First-principles data

* BaAgIn2Ge (Imm2): r2SCAN meta-GGA (remark: doubtful: it relaxed to a cell whose proportions differ from the given one's by over 8%) electron-phonon coupling constant λ 0.575, electrons' mean free path at 300 K 7.421 nm
* NbVO5 (P2_1/m): rVV10 volume 12.5 Å³ per atom
* Cu8SeO3 (F-43m): HSE06 hybrid DFT highest zone-centre vibration of the computed cell 693.2 cm⁻¹
* Ga2Al3P3As2 (Imm2): PET-OMAD-S (machine-learned potential) lowest optical phonon at the zone centre (negative if imaginary) 74.37 cm⁻¹, mean lattice thermal conductivity at 300 K 27.07 W/(m K), mean lattice thermal conductivity at 300 K with a single isotope of each element 27.38 W/(m K)
* Cd2SnGeP4 (I-4), under biaxial strain of +3.6% in the (100) plane, other dimensions fixed: HSE06 hybrid DFT (remark: without LO-TO splitting) highest zone-center phonon frequency 339 cm⁻¹
* AgCuZnSiSe4 (I-4): DFT (PBEsol) mean electron effective mass 0.09 electron masses
* BaTiAs2 (P6_3/mmc), +1.2% (0001) biaxial strain: HSE06 hybrid DFT volume 24.8 Å³ per atom
* TiAg2Al3 (Pm): DFT-LDA formation energy -0.21 eV per atom
* Mg5SeTe4 (I-4m2), -3% (001) biaxial strain: DFT (PBEsol) energy relative to the unstrained cell 6.663 meV/atom, mean in-plane stress, positive in tension -1.149 GPa
* Cr3MoRu2 (R-3m): HSE06 hybrid DFT density of states within about 0.4 eV of the Fermi level 0.603 states/eV per atom, shear modulus (Hill average) 126.5 GPa, Young's modulus (Hill average) 331.8 GPa, highest zone-centre vibration of the computed cell 400.5 cm⁻¹, energy of mixing from Cr2Ru and Mo2Ru in the Fd-3m structure 13.75 meV/atom, Poisson's ratio (Hill average) 0.312
* Mn2NiMoO6 (R3): HSE06 hybrid DFT (remark: doubtful) largest spin moment on one atom 4.136 μB
* τ-manganese aluminum (P4/mmm), uniaxial strain ∥ [100]: -0.5%: BEEF-vdW (remark: without LO-TO splitting) highest zone-center phonon frequency 330 cm⁻¹
* Al2BP3 (Imm2): DFT (PBEsol) volume 17.1 Å³ per atom
* lithium tetrathioantimonate (P-43m), +1% (001) biaxial strain: r2SCAN+SOC volume 21.8 Å³ per atom
* BaSrZnAg (F-43m): DFT (PBEsol) elastic constant C44 18.24 GPa, Drude plasma energy (mean over directions) 4.211 eV, resistivity times mean free path, ρλ (mean over directions) 14.41 10⁻¹⁶ Ω m², Poisson's ratio (Hill average) 0.267, longitudinal speed of sound in a polycrystal 2.988 km/s, transverse speed of sound in a polycrystal 1.685 km/s
* Cu2ZnHfS2Te2 (Fmm2), 4 GPa: AM05 computed smallest direct gap 0.652 eV
* Ca2AgCuP2 (P-6m2): DFT (PBEsol) (remark: without LO-TO splitting) highest zone-center phonon frequency 323 cm⁻¹
* rhombohedral graphite (carbon), 4.5 GPa: r2SCAN+rVV10 change in volume -7.109 %
* GaSbSe4 (P-42c): DFT-LDA (remark: doubtful: it relaxed to a cell whose proportions differ from the given one's by over 8%) hole mass (harmonic mean over directions) 0.452 m_e
* Ba2SiGeO6 (Fm-3m): MS0 formation energy -2.46 eV per atom
* Mg2Ti2Zr (I4/mmm): r2SCAN meta-GGA formation energy 0.09 eV per atom
* MoFe2AlN (P4/mmm): r2SCAN meta-GGA formation energy -0.23 eV per atom
* YInSc2Te2 (P4mm), +1.6% (001) biaxial strain: DFT (PBEsol) (remark: without LO-TO splitting) highest zone-center phonon frequency 255 cm⁻¹
* CdZnSeTe (Cc): r2SCAN meta-GGA formation energy -0.67 eV per atom
* Ag4CaSb2 (R-3m): r2SCAN meta-GGA density of states within about 0.2 eV of the Fermi level 0.134 states/eV per atom
* Sc2SbTe (R-3m): r2SCAN meta-GGA (remark: without LO-TO splitting) highest zone-center phonon frequency 215 cm⁻¹
* HfMo2N (Cmmm), fixed HfTi2N cell: BLYP density of states within about 0.2 eV of the Fermi level 0.867 states/eV per atom, mean Fermi velocity 3.105 10⁵ m/s
* chalcopyrite CuBS2, +1% (110) biaxial strain: HSE06 hybrid DFT computed band gap 2.85 eV [measured: CuBS2 (I-42d): optical gap 3.61 eV (at an unstated temperature, by diffuse reflectance, on a powder)]
* Cd3MgSeTe3 (Pmm2): r2SCAN meta-GGA formation energy -0.73 eV per atom
* Mg4SSe3 (R3m): SCAN (remark: doubtful: it includes the strain energy of another functional's geometry) formation energy -1.49 eV per atom
* Sr2Mn2OTe2F2 (I4/mmm): HISS (remark: without LO-TO splitting) highest zone-center phonon frequency 377 cm⁻¹
* CsTiO6I (P312), under biaxial strain of -3% in the (0001) plane, other dimensions fixed: r2SCAN+D3(BJ) energy relative to the unstrained cell 23.27 meV/atom, mean in-plane stress, positive in tension -7.556 GPa